First-principles data

We ran rev-vdW-DF2 on tetragonal N1 W2 in I4₁/amd, #141 and found that its DOS near EF (about ±0.2 eV) is 0.557 states/eV per atom.
When In3AlGaP5 in Cm is calculated with MACE-MPA-0 (machine-learned potential), the GH is 35.41 GPa and the modulus of elasticity (Hill average) is 92.31 GPa.
When cubic Ge1 Ru1 in Pm3̄m, #221 (-2.4% strain applied along the [001] axis) is calculated with PBEsol, the energy relative to the unstrained structure is 9.708 meV/atom and the σ (uniaxial, tension positive) is -9.688 GPa.
When cubic C in Fd3̄m, #227 (-1% strain applied along the [001] axis) is calculated with non-SCC DFTB (tight binding), the volume per atom is 5.6 Å³ per atom. In experiments on unstrained C (Fd-3m), the volume is 5.67 Å³/atom (diffraction).